Computed values

| compound | symmetry | case | functional | remark | highest-frequency Γ mode without LO–TO splitting [cm⁻¹] | measured |
|---|---|---|---|---|---|---|
| Pb5Cd2Se2Te5 | R3m | - | MACE-MPA-0 (machine-learned potential) | without LO-TO splitting | 157 | - |
| K2InBiBr6 | R3 | - | DFT (PBEsol) | without LO-TO splitting | 146 | - |
| NpO2F2 | R-3m | - | r²SCAN+D3(BJ) | doubtful; without LO-TO splitting | 984 | - |
| RhPdP | P4/nmm | - | SevenNet-l3i5 (machine-learned potential) | without LO-TO splitting | 462 | - |
| In2Al3P4Sb | Imm2 | - | PET-OMat-S (machine-learned potential) | without LO-TO splitting | 423 | - |
| C6H9N3Se2 | P21 | - | rVV10 | without LO-TO splitting | 3178 | - |
| CsNa2Cl3 | P-3m1 | - | DFT (PBEsol) | without LO-TO splitting | 211 | - |
| WPt6Sn | P4/mmm | - | MACE-MPA-0 (machine-learned potential) | without LO-TO splitting | 163 | - |
| MgCo4Zn3 | P4/mmm | - | DFT (PBEsol) | without LO-TO splitting | 356 | - |
| In2Ge2O5 | P-3m1 | - | rev-vdW-DF2 | without LO-TO splitting | 478 | - |
| TaCu2Al | P4/mmm | - | DFT (r2SCAN) | without LO-TO splitting | 299 | - |
| Ca6Ga2O | Fm-3m | - | DFT (PBEsol) | without LO-TO splitting | 319 | - |
| Sc2CrCo3 | R-3m | - | hybrid DFT (HSE06) | without LO-TO splitting | 332 | - |
| Fe2Co3In | C2/m | - | PET-OMat-S (machine-learned potential) | without LO-TO splitting | 291 | - |
| Ru6Ge2Si | P-62m | - | DFT (PBEsol) | without LO-TO splitting | 353 | - |
| Si | C2/m | - | DFT-LDA | without LO-TO splitting | 543 | Si (diamond, Fd-3m): highest zone-centre phonon 15.56 THz, or 519 cm⁻¹ (Raman spectroscopy) |
| ordered Mo0.25W0.75Co2 | P-4m2 | - | DFT (PBEsol) | without LO-TO splitting | 429 | - |
| SrNiCuZn | R3m | - | hybrid DFT (HSE06) | without LO-TO splitting | 220 | - |
| Rb3CoH6 | Fm-3m | - | SevenNet-l3i5 (machine-learned potential) | without LO-TO splitting | 1437 | - |
| Mn6NO | R-3 | - | SevenNet-l3i5 (machine-learned potential) | not the ground state; without LO-TO splitting | 966 | - |
| cyclohexasulfur (S) | - | at 1 GPa | HSE06+D3 | without LO-TO splitting | 497 | S (R-3) at ambient pressure: highest zone-centre phonon 471 cm⁻¹ (183 K, Raman) |
| Sb4SiSe8 | F-43m | - | SevenNet-0 (machine-learned potential) | without LO-TO splitting | 328 | - |
| ScOs2Ge2 | I4/mmm | - | DFT-LDA | without LO-TO splitting | 319 | - |
| Hf2CoSi2 | C2/m | - | SevenNet-0 (machine-learned potential) | without LO-TO splitting | 399 | - |
| HgCd2S2Se | I4mm | - | MACE-MPA-0 (machine-learned potential) | without LO-TO splitting | 211 | - |
| Ca3Ni2O6 | R-3c | - | MACE-MPA-0 (machine-learned potential) | without LO-TO splitting | 572 | - |
| Hf2NbSi2Ge | Cmmm | - | hybrid DFT (HSE06) | without LO-TO splitting | 361 | - |
| WNiGa | Cmmm | - | SevenNet-l3i5 (machine-learned potential) | doubtful: it relaxed to a cell whose proportions differ from the given one's by over 8%; without LO-TO splitting | 240 | - |
| BaPbCl | R-3m | - | rev-vdW-DF2 | without LO-TO splitting | 165 | - |
| CsRbHg2SbP | P-3m1 | - | AM05 | without LO-TO splitting | 174 | - |
| Sc4Te3S4 | C2/m | - | PET-OMat-S (machine-learned potential) | without LO-TO splitting | 319 | - |
| Nb2NiAl3 | R-3m | - | hybrid DFT (HSE06) | without LO-TO splitting | 537 | - |